| formula | symmetry | method | remark | result | measured |
|---|---|---|---|---|---|
| Gd15YO20Se4 | P3m1 | r2SCAN | the magnetic order is undecided | largest site-resolved magnetic moment 6.85 μ_B; saturation magnetization 0.13 T; lowest energy among non-FM spin configurations, referenced to FM -4 meV per magnetic atom | - |
| CrNb3S6 | P6322 | r2SCAN+rVV10 | - | largest site-resolved magnetic moment 2.78 μ_B; saturation magnetization 0.20 T; unsigned degree of spin polarisation at EF 89 %; lowest energy among non-FM spin configurations, referenced to FM 17 meV per magnetic atom | saturation moment per atom = 0.27 μB (magnetometry) |
| orthorhombic Ra₂MnO₄ | Imm2 | r2SCAN+rVV10 | - | largest site-resolved magnetic moment 2.40 μ_B; saturation magnetization 0.00 T; lowest energy among non-FM spin configurations, referenced to FM -12 meV per magnetic atom | - |
| tetragonal VTcF₇ | P4/m | r2SCAN+U | - | largest site-resolved magnetic moment 1.51 μ_B; saturation magnetization 0.00 T; lowest energy among non-FM spin configurations, referenced to FM -38.4 meV per magnetic atom | - |
| rhombohedral La₂Fe₂Co₁₂Cu₃ | R3m | r2SCAN | - | largest site-resolved magnetic moment 2.97 μ_B; saturation magnetization 1.14 T; unsigned degree of spin polarisation at EF 44 %; lowest energy among non-FM spin configurations, referenced to FM 94.6 meV per magnetic atom | - |
| orthorhombic perovskite EuNbO₃ | - | r2SCAN | the magnetic order is undecided | largest site-resolved magnetic moment 6.72 μ_B; saturation magnetization 1.23 T; unsigned degree of spin polarisation at EF 7 %; lowest energy among non-FM spin configurations, referenced to FM 2 meV per magnetic atom | - |
| double perovskite Sr₂FeIrO₆ | C2/m | HSE06 | - | largest site-resolved magnetic moment 3.97 μ_B; saturation magnetization 0.00 T | - |
| orthorhombic VCoP | Pnma | r2SCAN | - | largest site-resolved magnetic moment 1.23 μ_B; saturation magnetization 0.00 T; unsigned degree of spin polarisation at EF 0.0 %; lowest energy among non-FM spin configurations, referenced to FM -33 meV per magnetic atom | - |
| orthorhombic MnMoCl₅ | C222₁ | r2SCAN+U+rVV10 | - | largest site-resolved magnetic moment 4.38 μ_B; saturation magnetization 0.00 T | - |
| orthorhombic LiCoF₄ | P2₁2₁2 | r2SCAN+U | - | largest site-resolved magnetic moment 3.12 μ_B; saturation magnetization 0.00 T; lowest energy among non-FM spin configurations, referenced to FM -48 meV per magnetic atom | LiCoF4 (P21/c): ordered moment = 3.62 μB (for Co, at 2 K, by neutron diffraction, on a powder) |
| rhombohedral LiNiF₃ | R3c | r2SCAN | - | largest site-resolved magnetic moment 1.70 μ_B; saturation magnetization 0.00 T; lowest energy among non-FM spin configurations, referenced to FM -31 meV per magnetic atom | - |
| monoclinic KCr₃O₆ | C2/m | r2SCAN+U | - | largest site-resolved magnetic moment 2.14 μ_B; saturation magnetization 0.69 T; unsigned degree of spin polarisation at EF 100 %; lowest energy among non-FM spin configurations, referenced to FM 8 meV per magnetic atom | - |
| hexagonal Eu₂NBr | P6₃/mmc | r2SCAN | - | largest site-resolved magnetic moment 6.65 μ_B; saturation magnetization 1.83 T; unsigned degree of spin polarisation at EF 100 %; lowest energy among non-FM spin configurations, referenced to FM 5 meV per magnetic atom | - |
| UTc2Si2 | I4/mmm | r2SCAN | - | largest site-resolved magnetic moment 2.30 μ_B; saturation magnetization 0.30 T; unsigned degree of spin polarisation at EF 11 %; lowest energy among non-FM spin configurations, referenced to FM 62 meV per magnetic atom | - |
| orthorhombic AgMgPt₂O₆ | Cmmm | r2SCAN | - | largest site-resolved magnetic moment 0.38 μ_B; saturation magnetization 0.00 T; lowest energy among non-FM spin configurations, referenced to FM -3 meV per magnetic atom | - |
| orthorhombic FeAlO₃ | - | r2SCAN | - | largest site-resolved magnetic moment 3.71 μ_B; saturation magnetization 0.00 T; lowest energy among non-FM spin configurations, referenced to FM -263 meV per magnetic atom | saturation moment per atom = 0.08 μB (orthorhombic, powder, approximate, spontaneous magnetization per Fe) |